Formula	Symmetry	Case	Theory	Result	experiment
TiSi4C5	R3m	-	LAK	calculated smallest direct gap 1.605 eV	-
Ga2TeSe	Ima2	+3% biaxial strain in the (001) plane, other dimensions held	GW (G0W0 from HSE06)	calculated smallest direct gap 0.891 eV	GaTe0.5Se0.5 (alloy, monoclinic, C2/m): band gap = 1.8 eV (nanostructure, photoluminescence)
rhombohedral La<sub>2</sub>PbI<sub>2</sub>	R-3m	(001) in-plane biaxial strain of -1%	M05-2X	calculated smallest direct gap 2.997 eV; median energy of the optical transitions 5.949 eV	-
CaLaAuSSe2	Cmcm	at 2 GPa	r2SCAN	calculated smallest direct gap 1.504 eV	-
tetragonal Pb<sub>2</sub>ZnGe<sub>2</sub>O<sub>7</sub>	P-42<sub>1</sub>m	using the Ca<sub>2</sub>ZnGe<sub>2</sub>O<sub>7</sub> cell parameters	MS2	calculated smallest direct gap 2.122 eV	-
cubic SiSn	F-43m	-	HSE06	calculated smallest direct gap 1.358 eV; median energy of the optical transitions 3.799 eV	-
monoclinic Sc<sub>2</sub>Bi<sub>2</sub>Sb<sub>2</sub>Te<sub>9</sub>	Cm	under 1 GPa pressure	HSE06+D3(BJ)	calculated smallest direct gap 1.083 eV	-
monoclinic MgSbSe<sub>2</sub>I	C2/m	-	r2SCAN+D3(BJ)	calculated smallest direct gap 1.573 eV	-
C10H4N2S2	P-1	+1% biaxial strain in the (010) plane	HSE06+D3	calculated smallest direct gap 3.003 eV; hole mass (harmonic mean over directions) 2.048 m_e	-
trigonal Al<sub>2</sub>TeSe	P3m1	-	r2SCAN+D3(BJ)	calculated smallest direct gap 1.847 eV	-
B2S2O9	C2	-	mTASK	calculated smallest direct gap 10.51 eV	-
trigonal LiAcFeH<sub>6</sub>	P3m1	-	PBEsol	calculated smallest direct gap 0.574 eV	-